Calculated properties

Within HSE06, rhombohedral CdPb₃Se₂Te₂ [R3̄m, #166] is found to have a mean atomic volume of 30.1 A^3/atom.

Within r2SCAN, CuZnHgBS4 [I-4] is found to have a mean atomic volume of 17.8 A^3/atom.

Within r2SCAN, LaOsSi3 [I4mm] (-1% biaxial strain in the (001) plane) is found to have a mean atomic volume of 18.1 A^3/atom.

tetragonal Ni₆SnTa [P4/mmm, #123] was studied in r2SCAN, where its mean atomic volume equals 12.3 A^3/atom.

monoclinic F₅SrTi [C2/c, #15] (at 3 GPa) was studied in PBEsol, where its mean atomic volume equals 15.0 A^3/atom.

Zr2InSn [P4/mmm] was studied in BLYP, where its mean atomic volume equals 23.4 A^3/atom.

hexagonal AlAu₂Ca [P6₃/mmc, #194] was studied in r2SCAN+SOC, where its mean atomic volume equals 20.7 A^3/atom.

Within LDA, monoclinic In₂S₃ [C2/m, #12] is found to have a mean atomic volume of 22.2 A^3/atom. In the lab, In2S3 (R-3c) shows a volume of 21.83 Å³/atom (diffraction).

Within r2SCAN+D3(BJ), rhombohedral CdMgO₄Zn₂ [R3m, #160] is found to have a mean atomic volume of 12.7 A^3/atom.

Within PBEsol, rhombohedral B₂CaIn₂O₇ [R32, #155] (at 2 GPa) is found to have a mean atomic volume of 15.4 A^3/atom.

Within LDA, tetragonal KSe₄TaTl₂ [I4̄2m, #121] is found to have a mean atomic volume of 29.0 A^3/atom.

rhombohedral CGaY₂ [R3̄m, #166] was studied in LDA, where its mean atomic volume equals 19.7 A^3/atom.

Within HSE06, tetragonal Mg₂Se₄Sn [I4̄2m, #121] is found to have a mean atomic volume of 29.2 A^3/atom.

Within LDA, trigonal HgMg₂O₆Zn₃ [P3m1, #156] is found to have a mean atomic volume of 12.2 A^3/atom.

trigonal Al₅InN₆ [P31m, #157] was studied in PBEsol, where its mean atomic volume equals 11.2 A^3/atom.

orthorhombic InIr₂Y₂ [Immm, #71] was studied in HISS, where its mean atomic volume equals 21.2 A^3/atom.